First-principles data

Within HSE06 hybrid DFT, CsYO2 in P63/mmc is found to have a computed band gap of 4.24 eV.
Within r²SCAN with the gap of HSE06, with independent particles, orthorhombic Ir4OsPtSb6Ta3Y3 in #25 is found to have a film's extinction coefficient k at 365 nm of 2.86 and a film's refractive index n at 365 nm of 3.85.
trigonal AlGe2LaO9Sr2 in #156 (wavelength: 248, thickness: 2000, diameter: 50, bias: 3, gap: HSE06, bands: semilocal) was studied in HSE06, with r²SCAN's spin-orbit correction, where its computed band gap in the photodiode equals 3.78 eV.
CdIn2PbP4 in I-42m (no spin) was studied in r²SCAN+rVV10, where its density equals 5.36 g/cm³ and its cohesive energy equals 3.14 eV/atom.
Within r²SCAN+U, with HSE06's ε∞, tetragonal B6Fe4O13 in #121 is found to have a static permittivity of 8.4.
Within r2SCAN meta-GGA, hexagonal Pt3W in #194 is found to have a mean linear thermal expansion at 300 K in the full quasi-harmonic approximation by r2SCAN of 8.2 10⁻⁶/K, a share of the positive part of the expansion at 300 K that modes with a negative Grüneisen parameter cancel, by r2SCAN of 0.00 % and a thermal stress on silicon for each kelvin (from the expansion by r2SCAN) of 2.31 MPa/K.
orthorhombic Cu3H4Li in #62 was studied in HSE06 hybrid DFT, where its net moment equals 0.00 μB per atom.
Mg13Se7S6 in R-3 (temperature: 300) was studied in HSE06 hybrid DFT, where its lattice thermal conductivity in its best direction at 300 K by the Boltzmann equation in HSE06 equals 2.90 W/(m K), its mean lattice thermal conductivity with one isotope of each element at 300 K by the Boltzmann equation in HSE06 equals 2.82 W/(m K), its share of the heat-carrying phonons' scattering that is by four-phonon collisions at 300 K by the Boltzmann equation in HSE06 equals 6.8 %, its free path beyond which half of the heat is carried at 300 K by the Boltzmann equation in HSE06 equals 26.5 nm, its lattice thermal conductivity along a at 300 K by the Boltzmann equation in HSE06 equals 2.74 W/(m K) and its lattice thermal conductivity along b at 300 K by the Boltzmann equation in HSE06 equals 2.74 W/(m K).
Within r2SCAN meta-GGA, Li6Zn2Ta5Sb5O30 in P1 is found to have an energy of formation of -2.29 eV per atom.
monoclinic FGa3HO6Sc2 in #10 was studied in r2SCAN meta-GGA, where its volume equals 14.9 Å³ per atom.
Within r2SCAN meta-GGA, BAsO3 in R3c is found to have an energy of formation of -1.84 eV per atom.
Within r2SCAN meta-GGA, ScAl3N4 in Pmn21 is found to have a density of 3.35 g/cm³, an energy above competing phases of 112 meV/atom and a cohesive energy of 5.90 eV/atom.
Within DD-r²SCANH with spin-orbit coupling, monoclinic F6GeTi in #9 is found to have an excess of the least direct gap over the band gap by DD-r2SCANH of 0.06 eV.
stalderite (As2CuS6TlZn2) (temperature: 300) was studied in Boltzmann equation in r²SCAN, where its mean lattice thermal conductivity at 300 K by the Boltzmann equation in r2SCAN equals 0.51 W/(m K), its lattice thermal conductivity in its worst direction at 300 K by the Boltzmann equation in r2SCAN equals 0.48 W/(m K), its ratio of the best direction's lattice thermal conductivity to the worst's at 300 K by the Boltzmann equation in r2SCAN equals 1.21, its mean width of the phonons, as a share of their frequency, in r2SCAN at 300 K equals 4.9 % and its share of the lattice thermal conductivity that is tunnelling between modes in r2SCAN at 300 K equals 41 %.
orthorhombic AsCuS in #44 was studied in r²SCAN+rVV10, where its shear modulus equals 36 GPa and its Young's modulus equals 94 GPa.
Within r2SCAN meta-GGA, trigonal ScTc4Zr in #164 is found to have a shear modulus of 36 GPa and a Young's modulus of 102 GPa.
Within r²SCAN+rVV10, NaMgAs in P4/nmm is found to have a volume of 22.6 Å³ per atom. Experiment gives it a volume of 23.26 Å³/atom (diffraction).
hexagonal AlB3O6 (aluminum metaborate) in #176 was studied in PBE0, where its computed least direct gap equals 8.70 eV, its density equals 2.41 g/cm³ and its energy above competing phases equals 38 meV/atom.
Within Boltzmann equation in r²SCAN+rVV10, Mg3VS4 in P63/mmc (remark: without scattering by spins) is found to have a mean lattice thermal conductivity in r2SCAN with dispersion forces at 300 K of 8.4 W/(m K).
rhombohedral C3GaHfInTi4 in #160 was studied in r2SCAN meta-GGA, where its bulk modulus equals 153 GPa.
tetragonal Ca2SeSn2Te3 in #99 was studied in r²SCAN+rVV10, where its energy of formation equals -1.15 eV per atom.
Within r2SCAN meta-GGA, monoclinic LiNaSi2 in #15 is found to have a volume of 21.3 Å³ per atom.
cubic AlB3BeO7 in #215 was studied in r2SCAN meta-GGA, where its bulk modulus equals 208 GPa.
tetragonal N5Sc4Ta in #87 (double counting: following, bands: r2scan, kelvin: 600, wavelength: 633) was studied in r²SCAN+DMFT at 600 K with no U on the anions, paramagnetic, from the conductivity under 0.5 eV, where its plasma energy of the conductivity under 0.5 eV by DMFT equals 5.23 eV.
Within r2SCAN meta-GGA, Fe4Co3 in I4/mmm is found to have a bulk modulus of 198 GPa.
Within HSE06 hybrid DFT, pre-perovskite PbTiO3 in I4/m is found to have a net moment of 0.00 μB per atom.
monoclinic Cs6HfO8Rb2Sn in #7 was studied in r2SCAN meta-GGA, where its volume equals 25.4 Å³ per atom.
LiCaAlBi2 in P3m1 was studied in HSE06 hybrid DFT, where its energy of formation equals -0.53 eV per atom.
monoclinic HfO6Sr2Ta (010) in #14 was studied in r²SCAN+rVV10, where its work function equals 2.85 eV.
wurtzite boron arsenide in #186 (temperature: 300, carriers: holes, doping: 19) was studied in r2SCAN meta-GGA, where its polar phonon's effective energy equals 86 meV and its longitudinal modulus, as AMSET was given it equals 326 GPa.
monoclinic CoCu3O6Rh2 in #12 was studied in r²SCAN+U, where its net moment equals 0.00 μB per atom.
Within r2SCAN meta-GGA, tetragonal Ir2PrSi2 (001) in #129 is found to have a surface energy of 1.67 J/m².